Calculated properties

According to DFT (PBEsol), cubic GaSb (+2.4% equibiaxial strain in (001), other strain components zero) has an average distance from each atom to its closest neighbor of 2.689 Å, a shortest Sb nearest-neighbour distance of 2.689 Å and a maximum first-shell Sb–neighbour separation r_max of 2.689 Å.

At the PET-MAD-S 1.6 (machine-learned potential) level, PdS in P4_2/mmc shows a mean atomic volume of 18.8 Å^3/atom. In the lab, PdS (P42/m) shows a volume of 17.08 Å³/atom (diffraction).

According to r²SCAN+D3(BJ), Hf3CN2 in P-3m1 has a ΔE_f of -1.74 eV/atom.

At the DFT (PBE) level, α-CaF2 shows an electron effective mass of 0.55 m₀.

At the GFN1-xTB (tight binding) level, GaAlP2 in P-4m2 (+2.4% biaxial strain in the (110) plane) shows a strain energy per atom of 7.703 meV atom⁻¹ and an average in-plane stress (tensile positive) of 2.295 GPa.

At the DFT (PBEsol) level, CaBGeH in P3m1 shows a crystallographic density D_x of 3.965 g/cm^3, an average distance from each atom to its closest neighbor of 1.729 Å, a lattice parameter a of 3.658 Å, a cell parameter along the c axis of 4.499 Å and an avg. 1NN shell distance (B site) of 1.278 Å.

At the DFT (PBEsol) level, cubic BAs in F-43m (uniaxial strain ∥ [111]: +1.2%) shows a softest optical mode frequency at q = 0 (negative if unstable) of 676.8 cm-1, a Tr(κ_L)/3 at 300 K of 1169 W/m·K, a κ_ph(300 K) perpendicular to the c axis of 1173 W/m·K, a c-axis component of the lattice thermal conductivity tensor at 300 K of 1160 W/m·K and an isotopically pure lattice thermal conductivity κ_pure at 300 K, averaged over x, y and z of 1338 W/m·K. As measured, BAs (zincblende, F-43m) has a thermal conductivity of 1000 W/(m K) (single crystal, grown by CVT with NH4I). As measured, unstrained BAs (cubic, F-43m) has a thermal conductivity of 1300 W/(m K). As measured, unstrained BAs (zincblende, F-43m) has a thermal conductivity of 1160 W/(m K) (single crystal, 298 K, natural boron, highest of many spots, time-domain thermoreflectance).

At the DFT (r2SCAN) level, TiVC in R3m (keeping the ZrTiC lattice) shows an electrical resistivity at 300 K of 60.1 μΩ cm.

According to DFT (r2SCAN), TaMo5Pt2 in P-4m2 has a DOS near E_F (about ±0.2 eV) of 1.012 states/eV per atom.

At the DFT (PBEsol) level, zinc-blende BP in F-43m (+2.25% shear strain between [110] and [001]) shows a hole conductivity effective mass (directional harmonic mean) of 0.290 m₀, a G_H of 163.2 GPa, a Young's modulus E in the Hill approximation of 370.6 GPa, a strain energy per atom of 3.420 meV atom⁻¹ and a shear stress σ_s of 4.220 GPa. In the lab, unstrained BP (F-43m) shows a shear modulus of 136 GPa and a Young's modulus of 324 GPa.

According to DFT-LDA, CsCl-type RuHf has a DOS near E_F (about ±0.2 eV) of 0.231 states/eV per atom, a mean Fermi speed of 6.940 10⁵ m/s, a G_H of 108.1 GPa, a Young's modulus E in the Hill approximation of 281.2 GPa, an elastic modulus C11 of 428.3 GPa and an elastic modulus C12 of 137.7 GPa.

According to DFT (r2SCAN), NaPCO in R3m (remark: doubtful) has a mean atomic volume of 20.2 Å^3/atom.

At the PET-MAD-S 1.6 (machine-learned potential) level, NaTlO2 in R-3m (-2% biaxial strain in the (0001) plane) shows a strain energy per atom of 7.680 meV atom⁻¹ and an average in-plane stress (tensile positive) of -4.702 GPa.

According to DFT-LDA, Al2TaW in P4/mmm (keeping the TiTaAl2 lattice) has a computed band-gap energy of 0.00 eV.

At the DFT (r2SCAN) level, NaNCSe in R3m shows a mean atomic volume of 21.5 Å^3/atom.

At the AM05 level, TlLuSe2 in R-3m shows a mean atomic volume of 27.5 Å^3/atom.

According to vdW-DF-cx, SiTiN2 in R-3m has a DOS near E_F (about ±0.2 eV) of 0.152 states/eV per atom and a mean Fermi speed of 3.933 10⁵ m/s.

At the rigid-ion Morse (force field) level, B1 MgO (+1.6% axial strain along [001] at fixed cross-section) shows a strain energy per atom of 2.091 meV atom⁻¹ and a σ_uniaxial (tensile > 0) of 4.242 GPa.

At the DFT (PBE) level, hexagonal LaCl3 in P63/m shows a B_0 of 32 GPa. When LaCl3 (P63/m) is measured, the bulk modulus is 30.1 GPa.

According to PBEsol+D3(BJ), Al2InSb3 in P3m1 has an electron effective mass of 0.05 m₀.

According to DFT (PBEsol), zinc-blende InP (under biaxial strain of +2% in the (110) plane) has a B_0 of 58 GPa. As measured, unstrained InP (F-43m) has a bulk modulus of 71 GPa (from measured elastic constants).

At the PBE+D3 level, Al2PSb in P-4m2 (+1.5% uniaxial strain along [001]) shows a hole conductivity effective mass (directional harmonic mean) of 0.238 m₀.

At the DFT (PBEsol) level, Ca3NSb in Pm-3m (under biaxial strain of -3% in the (111) plane) (remark: without LO-TO splitting) shows a highest phonon wavenumber at q = 0 (without LO–TO splitting) of 350 cm-1.

At the optB88-vdW level, rock-salt SrSe in Fm-3m (-1.5% biaxial strain in the (001) plane) shows a mean atomic volume of 30.1 Å^3/atom. As measured, unstrained SrSe (Fm-3m) has a volume of 30.23 Å³/atom (diffraction).

According to MACE-MPA-0 (machine-learned potential), AgCo2Al in P4/mmm has a B_0 of 136 GPa.

According to DFT (PBEsol), Pb3HgF8 in Pm-3m has a shear sound speed (polycrystalline) of 1.647 km s⁻¹ and a Debye temperature (elastic) of 218.3 K.

At the vdW-DF level, Ga3AlN4 in P-43m shows a mean atomic volume of 11.9 Å^3/atom.

At the DFT (PBEsol) level, Au3CuSc4 in Im-3m shows a B_0 of 114 GPa.

According to DFT (PBE), Ga2AlP3 in P3m1 (remark: doubtful) has an electron effective mass of 0.40 m₀.

At the PET-OMat-S (machine-learned potential) level, CuAu-ordered AlGaN2 (under biaxial strain of +2.4% in the (001) plane) shows a strain energy per atom of 10.53 meV atom⁻¹ and an average in-plane stress (tensile positive) of 6.100 GPa.

According to DFT (PBE), HgPbO2 in R-3m has a mean atomic volume of 22.1 Å^3/atom.

At the DFT (PBEsol) level, cubic Li2S (under biaxial strain of +1.2% in the (111) plane) shows a lattice parameter a of 5.691 Å, a crystallographic density D_x of 1.656 g/cm^3, an average distance from each atom to its closest neighbor of 2.443 Å, a shortest S nearest-neighbour distance of 2.443 Å, a maximum first-shell S–neighbour separation r_max of 2.471 Å and a lattice strain perpendicular to the (111) planes of -0.523 %. Measurements on unstrained Li2S (Fm-3m) find a = 5.716 Å and a density of 1.66 g/cm³.